Q: What does AFQMC on the volume (with the RPA's size correction) give for KSrGeNbO6 (F-43m)?
A: The volume by AFQMC is 11.71 Å³ per atom, the correction by AFQMC to the volume is -0.6 % and the bulk modulus by AFQMC is 195 GPa.

Q: What does AFQMC on the volume (with the RPA's size correction) give for CaCePaO5F (Cm)?
A: The volume by AFQMC is 13.16 Å³ per atom, the correction by AFQMC to the volume is -1.1 % and the bulk modulus by AFQMC is 167 GPa.

Task: estimate the AFQMC on the volume (with the RPA's size correction) result for Ag2BiIO6 (R-3).
Answer: volume by AFQMC 13.47 Å³ per atom, correction by AFQMC to the volume 0.5 % and bulk modulus by AFQMC 128 GPa

Task: estimate the AFQMC on the volume (with the RPA's size correction) result for Ag2Th2N2TeSe (P4mm).
Answer: volume by AFQMC 20.77 Å³ per atom, correction by AFQMC to the volume -1.4 % and bulk modulus by AFQMC 81 GPa

Task: estimate the AFQMC on the volume (with the RPA's size correction) result for antifluorite rubidium telluride (Fm-3m).
Answer: volume by AFQMC 50.47 Å³ per atom, correction by AFQMC to the volume -0.5 % and bulk modulus by AFQMC 16 GPa

Q: What does AFQMC on the volume (with the RPA's size correction and r2SCAN's curve) give for body-centered orthorhombic beryllium hydride?
A: The volume by AFQMC is 7.73 Å³ per atom.
In the lab, it shows a volume of 8.09 Å³/atom (diffraction).

Task: estimate the AFQMC on the volume (with the RPA's size correction) result for YAl2ThO5N (Pmc21).
Answer: volume by AFQMC 10.71 Å³ per atom, correction by AFQMC to the volume 0.4 % and bulk modulus by AFQMC 205 GPa

Task: estimate the AFQMC on the volume (with the RPA's size correction) result for aluminum orthoborate (AlBO3) (C2/c).
Answer: volume by AFQMC 7.50 Å³ per atom, correction by AFQMC to the volume 0.1 % and bulk modulus by AFQMC 256 GPa
Experiment gives AlBO3 (R-3c) a volume of 7.91 Å³/atom (diffraction) and a bulk modulus of 207.2 GPa (synchrotron powder XRD in a diamond anvil cell at room temperature).

Q: What does AFQMC on the volume (with the RPA's size correction) give for CaPbBi2O8 (P2)?
A: The volume by AFQMC is 13.36 Å³ per atom, the correction by AFQMC to the volume is -2.9 % and the bulk modulus by AFQMC is 104 GPa.

Task: estimate the AFQMC on the volume (with the RPA's size correction) result for RaSiF6 (F-43m).
Answer: volume by AFQMC 16.82 Å³ per atom, correction by AFQMC to the volume -1.4 % and bulk modulus by AFQMC 35 GPa

Task: estimate the AFQMC on the volume (with the RPA's size correction) result for CuBS2 (Pmc21).
Answer: volume by AFQMC 14.13 Å³ per atom, correction by AFQMC to the volume 0.0 % and bulk modulus by AFQMC 121 GPa

Task: estimate the AFQMC on the volume (with the RPA's size correction) result for LuAlB2O6 (C2/c).
Answer: volume by AFQMC 8.50 Å³ per atom, correction by AFQMC to the volume 0.6 % and bulk modulus by AFQMC 234 GPa